With r²SCAN, we obtain for AuIn3As2Te2 (P-4m2) (remark: without LO-TO splitting) a highest zone-center phonon of 207 cm-1.
Calculations on YLa2Al (P4/mmm) (keeping the MgLa2Y lattice) with r²SCAN yield a calculated band gap of 0.0 eV.
With HSE, we obtain for CoPtCu10 (C2/m) (at 1.5 GPa) a density of states within about 0.4 eV of the Fermi level of 0.230 states/eV per atom, a spin polarisation near the Fermi level of -4.44 % and a largest spin moment on one atom of 2.009 μB.
Calculations on Mg3Rb2GeP4 (C222) with EV93 yield an electron effective mass of 0.52 m_e.
Calculations on Al2In4N5P (P3m1) with GGA-PBEsol yield a volume of 15 Å³/atom.
With M06-SX, we obtain for P2SSe2 (R-3m) (keeping the As2SSe2 lattice) a calculated band gap of 0.5 eV.
Calculations on β-Zn2P2O7 with SCAN (remark: doubtful: it includes the strain energy of another functional's geometry) yield a formation energy of -2.2 eV/atom. When Zn2P2O7 (C2/c) is measured, the formation enthalpy is -600 kcal/mol (single crystal, 298.15 K).
Calculations on Ba2Lu2Ag2SeS5 (Cm) with GGA-PBEsol yield a formation energy of -1.6 eV/atom.
Calculations on AlGa2B2Sb5 (R3m) with PET-OMat-S (machine-learned potential) yield a volume of 25 Å³/atom.
With r²SCAN, we obtain for ZnNiYSi2 (I-4m2) a formation energy of -0.7 eV/atom.
With LDA, we obtain for SnK2H6 (Fm-3m) an elastic constant C44 of 12.13 GPa, a Poisson's ratio (Hill average) of 0.284, a longitudinal speed of sound in a polycrystal of 3.530 km/s, a transverse speed of sound in a polycrystal of 1.938 km/s and an elastic Debye temperature of 269.3 K.
Calculations on face-centered cubic Ir (-0.8% (111) biaxial strain) with GFN1-xTB (tight binding) yield an energy relative to the unstrained cell of 2.010 meV/atom and a mean in-plane stress, positive in tension of -3.044 GPa.
With mBEEF, we obtain for Mg2Si (Fm-3m) (+3% biaxial strain in the (110) plane) an energy relative to the unstrained cell of 16.48 meV/atom and a mean in-plane stress, positive in tension of 4.007 GPa.
With MACE-MPA-0 (machine-learned potential), we obtain for Sr2Zn3Al4Si (P-4m2) a volume of 21 Å³/atom.
With r²SCAN, we obtain for Lu4S3O4 (Amm2) a calculated band gap of 2.2 eV.
With PET-OMAD-S (machine-learned potential), we obtain for AlMo2W (P42/mmc) a shear modulus (Hill average) of 133.4 GPa, a Young's modulus (Hill average) of 336.6 GPa, an elastic constant C11 of 464.3 GPa, an elastic constant C12 of 121.0 GPa, an elastic constant C13 of 116.8 GPa and an elastic constant C33 of 479.0 GPa.
Calculations on SnTi2Te6 (P-31m) with vdW-DF3-opt1 yield a density of states within about 0.2 eV of the Fermi level of 0.622 states/eV per atom.
With GGA-PBEsol, we obtain for Ta2NbRu (P4/mmm) (-2.25% biaxial strain in the (100) plane) a density of states within about 0.2 eV of the Fermi level of 0.516 states/eV per atom, a mean Fermi velocity of 5.538 10⁵ m/s, an energy relative to the unstrained cell of 19.00 meV/atom and a mean in-plane stress, positive in tension of -8.746 GPa.
Calculations on Sn7Si (R3m) with r²SCAN+SOC yield a volume of 33 Å³/atom.
With SOGGA, we obtain for BaMg2AgIn (I4mm) a density of states within about 0.2 eV of the Fermi level of 0.763 states/eV per atom.
With r²SCAN, we obtain for AlMo2Sb3 (P-4m2) a calculated band gap of 0.0 eV.
Calculations on ilmenite-type NbLiO3 with DD-RSH-CAM yield a calculated band gap of 6.9 eV. As measured, NbLiO3 (R3c) has an optical gap of 3.81 eV (powder, direct allowed Tauc fit, UV-Visible Tauc plot).
With r²SCAN, we obtain for AlB3Sb3As (Pm) a density of 5.327 g/cm³, a mean distance to the nearest neighbour of 2.253 Å, a lattice constant a of 6.275 Å, a lattice constant b of 3.741 Å, a lattice constant c of 6.636 Å and a β of the conventional cell of 90.17 °.
Calculations on B20 MnSi (P213) with HSE yield a magnetic moment of 1.3 μB/atom. Measurements on MnSi (P213) find a saturation moment per atom of 0.2 μB (cubic B20, single crystal, SQUID magnetometry).